## F1 S1 Sr1 [Cmce]
HSE results
computed band gap E_g: 2.73 eV

## Ti4Au4C3 [P-6m2]
r²SCAN results
computed band gap E_g: 0.00 eV

## rutile-type ZrO2 [P42/mnm]
an optimally tuned hybrid with spin-orbit coupling results
computed band gap E_g: 5.83 eV
experimental value: ZrO2 (monoclinic, P21/c): band gap = 5.83 eV (direct)

## Cd4(SH)S3Cl [P21/m]
HSE results
computed band gap E_g: 2.59 eV

## N2 Na1 Nb1 [Pna21]
HSE results
computed band gap E_g: 3.33 eV

## TeO3 [Fd-3m]
HSE results
computed band gap E_g: 2.21 eV
experimental value: TeO3 (R-3c): band gap = 3.1 eV (reanalysis of a published diffuse reflectance spectrum)

## Pt6TlGa5 [P-62m]
r²SCAN results
computed band gap E_g: 0.00 eV

## Be2 Cd1 S5 Zn2 [P21]
r2SCAN+rVV10 results
computed band gap E_g: 3.33 eV

## MgWO4·H2O [C2/c]
r²SCAN results
computed band gap E_g: 5.36 eV

## Ca4 S1 Se4 Sn1 [C2/m]
DD-r2SCANH with spin-orbit coupling results
computed band gap E_g: 2.86 eV

## SrIn2O4 [Pnma]
HSE results
computed band gap E_g: 3.46 eV
experimental value: band gap = 3.6 eV (tunnel structure)

## Mg1 Ni1 O3 Zn1 [P3m1]
HSE results
computed band gap E_g: 4.02 eV

## Be1 Cr1 O4 [I-4]
HSE results
computed band gap E_g: 4.09 eV

## Mo3Sb2O14 [P-1]
HSE results
computed band gap E_g: 2.63 eV

## Cu1 Ir4 O18 Sr5 [P1]
HSE results
computed band gap E_g: 1.97 eV

## Ga2 Ni5 O8 [Immm]
HSE results
computed band gap E_g: 3.56 eV